Simulation summary

| Crystal | Symmetry | System | experimental value | Theory | Remark | Atomic volume [Å^3/atom] |
|---|---|---|---|---|---|---|
| Pb$_{2}$HfTiO$_{6}$ | P4/mmm, no. 123 | - | - | MACE-MPA-0 (machine-learned potential) | - | 13 |
| CuAlI$_{3}$Br | Cm, no. 8 | external pressure of 1.5 GPa | - | PBE+D3(BJ) | - | 28 |
| BeZn3S4 | P3m1 | +1% biaxial strain in the (11-20) plane | - | DFT-PBEsol | - | 18 |
| In4TeSeS2 | P3m1 | - | - | PBE+D3 | - | 30 |
| Bi2Cd | I4/mmm | - | - | r2SCAN+rVV10 | - | 28 |
| HfZrO4 | Pmmn | +0.8% uniaxial strain along [001] | - | PET-OMat-S (machine-learned potential) | - | 11 |
| PbSiC$_{2}$ | P3m1, no. 156 | - | - | MACE-MPA-0 (machine-learned potential) | - | 15 |
| Pb$_{4}$HgS$_{4}$Se | Cm, no. 8 | - | - | DFT-PBEsol | - | 26 |
| orthorhombic barium titanate | - | -2.4% axial strain in the [100] direction | unstrained BaTiO3 (Amm2): volume = 12.85 Å³/atom (diffraction) | rigid-ion Morse (force field) | doubtful | 13 |
| InGa2N3 | P63mc | +1% uniaxial strain along [11-20] | - | DFT-PBEsol | - | 13 |
| KTlCr$_{2}$F$_{6}$ | Fm$\bar{3}$m, no. 225 | +2% equibiaxial strain in (001) | - | DFT-PBEsol | - | 15 |
| Mo2PtAg | Pmm2 | -1% uniaxial strain along [001] | - | DFT-PBE | - | 16 |